First-principles data

r2SCAN+SOC gives pyrite-type nickel disulphide a near-Fermi-level density of states (DOS, window half-width ≈ 0.4 eV) of 0.721 states/eV per atom.

SevenNet-l3i5 (machine-learned potential) gives Ir<sub>2</sub>CoNiCu<sub>2</sub>Al<sub>6</sub> (I4mm) an average volume per atom of 13.1 A^3/atom.

DFT (PBEsol) gives TaVNi<sub>6</sub> intermetallic (Cmmm) (uniaxially strained by +3% along [100], zero transverse strain) a lowest optical phonon frequency at Γ (imaginary shown as negative) of 107.0 cm^-1.

r2SCAN meta-GGA predicts that lithium aluminum ditelluride (I4/mcm) (remark: doubtful) has a reciprocal of the direction-averaged inverse hole effective mass of 0.583 m_0.

r2SCAN meta-GGA predicts that hafnium lead silicide (Hf<sub>10</sub>PbSi) (C2/m) (using the Ti<sub>10</sub>PbSi cell parameters) has a mean NN distance of 2.778 angstrom and an average nearest-neighbor distance at the 12-coordinate Hf site of 2.903 angstrom.

mBJ predicts that BaSnN2 (I-42d) has a reciprocal of the direction-averaged inverse hole effective mass of 1.473 m_0.

vdW-DF-cx predicts that AuCuAg intermetallic (P3m1) has an enthalpy of formation of 0.03 eV per atom.

r2SCAN+SOC gives TaW<sub>2</sub>Ru intermetallic (Pm) a near-Fermi-level density of states (DOS, window half-width ≈ 0.2 eV) of 0.830 states/eV per atom and an average Fermi velocity of 3.917 10⁵ m/s.

r2SCAN meta-GGA gives CaAl<sub>2</sub>B<sub>2</sub>O<sub>7</sub> (R32) (pressure: 2 GPa) (remark: without LO-TO splitting) an ω<sub>max</sub>(Γ) of 1302 cm^-1.

DFT (PBEsol) predicts that magnesium zinc scandium oxide (MgZnSc<sub>4</sub>O<sub>8</sub>) (R3m) has a static dielectric constant κ of 14.8.

DFT (PBEsol) gives NKN (Pm) ((001) biaxial strain, ε = -0.75%) a lowest optical phonon frequency at Γ (imaginary shown as negative) of 85.07 cm^-1, a one-third of the trace of the high-frequency dielectric tensor of 5.391 and a n<sub>avg</sub> (long-wavelength limit, mean over directions) of 2.322. Experimentally, Na0.5K0.5NbO3 (alloy, Amm2) has a refractive index of 2.23 (film, at 670 nm, along c, 298 K, approximate value, waveguide refractometry). Experimentally, unstrained KNaNb2O6 (alloy, Amm2) has an electronic permittivity of 4.8 (99% dense, 295 K, oscillator fit to infrared reflectivity and THz spectra).

DFT-LDA gives TaMo<sub>5</sub> intermetallic (Cmmm) ((001) biaxial strain, ε = +2%) a near-Fermi-level density of states (DOS, window half-width ≈ 0.2 eV) of 0.529 states/eV per atom.

OFR2 predicts that rhombohedral LuAuTe2 (R-3m) has a reciprocal of the direction-averaged inverse hole effective mass of 0.290 m_0.

WC gives lutetium indium sulfide (Lu<sub>3</sub>InS<sub>6</sub>) (R3) a reciprocal of the direction-averaged inverse hole effective mass of 0.565 m_0.

HSE06 hybrid DFT predicts that Ta<sub>2</sub>Mo<sub>3</sub>C<sub>2</sub>N<sub>3</sub> (P-6m2) has a near-Fermi-level density of states (DOS, window half-width ≈ 0.2 eV) of 0.182 states/eV per atom.

TASK gives Mg2AgAlS4 (I-42m) a reciprocal of the direction-averaged inverse hole effective mass of 2.017 m_0.

DFT (PBEsol) gives hafnium scandium titanium phosphide (Hf<sub>3</sub>ScTi<sub>4</sub>P<sub>4</sub>) (I4mm) an average volume per atom of 15.7 A^3/atom.

r2SCAN meta-GGA predicts that Y<sub>3</sub>Ag<sub>2</sub>Al intermetallic (P-3m1) has a resistivity ρ at 300 K of 58.1 uOhm cm.

EAM (force field) gives L12 Au<sub>3</sub>Cu ([110], [001] shear strain component = +3.6%) an E(ε) − E(0) of 3.100 meV atom⁻¹ and a shear component of the stress tensor of 1.800 GPa.

r2SCAN+D3(BJ) gives 1T-SnSe2 (P-3m1) an a-axis lattice constant of 3.825 angstrom, a unit-cell parameter c of 6.228 angstrom, a D<sub>calc</sub> of 5.823 g/cm^3, a mean NN distance of 2.711 angstrom, a smallest first-neighbour distance of selenium of 2.711 angstrom and a maximum distance from Se to its first-shell neighbors of 2.711 angstrom. In the lab, it shows a = 3.81, c = 6.14 Å (single crystal) and a density of 6.01 g/cm³ (trigonal).

DFT-LDA predicts that ordered In<sub>0.25</sub>Ga<sub>0.75</sub>As (Pm) has an average volume per atom of 23.5 A^3/atom.

MS1 predicts that potassium sodium titanium fluoride (KNaTiF<sub>6</sub>) (P312) has an enthalpy of formation of -3.26 eV per atom.

HSEsol predicts that Ti3Fe2Ga3 (P-62m) has a near-Fermi-level density of states (DOS, window half-width ≈ 0.2 eV) of 0.543 states/eV per atom.

DD-r2SCANH predicts that lithium lead fluoride (LiPbF<sub>3</sub>) (R3m) has a calculated E<sub>g</sub> of 6.92 eV.

DFT (PBEsol) gives sodium strontium indium iodide (NaSr<sub>2</sub>InI<sub>6</sub>) (R3) a CBM effective mass of 0.77 m_0.

rVV10 predicts that Al2SeSCl2 (P-1) (remark: without LO-TO splitting) has an ω<sub>max</sub>(Γ) of 538 cm^-1.

HSE06 hybrid DFT gives MgCdS2 (P4/mmm) a calculated E<sub>g</sub> of 1.23 eV.

AM05 predicts that calcium zinc aluminum germanide (Ca<sub>3</sub>ZnAl<sub>3</sub>Ge<sub>2</sub>) (P-62m) has a near-Fermi-level density of states (DOS, window half-width ≈ 0.2 eV) of 0.349 states/eV per atom.

DFT (PBEsol) gives LaIrSn<sub>3</sub> intermetallic (I4mm) (remark: without LO-TO splitting) an ω<sub>max</sub>(Γ) of 222 cm^-1.

HSE06 hybrid DFT gives yttrium thallium indium chloride (YTl<sub>2</sub>InCl<sub>6</sub>) (R3) a calculated minimum direct band gap of 4.475 eV, a reciprocal of the direction-averaged inverse hole effective mass of 1.034 m_0, a polycrystalline shear modulus in the Voigt-Reuss-Hill approximation of 3.89 GPa, an E<sub>Hill</sub> of 10.70 GPa, an elastic modulus C<sub>11</sub> of 23.82 GPa and an elastic modulus C<sub>12</sub> of 17.25 GPa.

r2SCAN meta-GGA gives sodium gold sulfide (NaAuS<sub>2</sub>) (P4/mbm) a CBM effective mass of 0.65 m_0.

PET-MAD-S 1.6+D3(BJ) (machine-learned potential) gives InAl<sub>2</sub>PAs<sub>2</sub> (Imm2) (pressure: 0.5 GPa) an average volume per atom of 23.2 A^3/atom.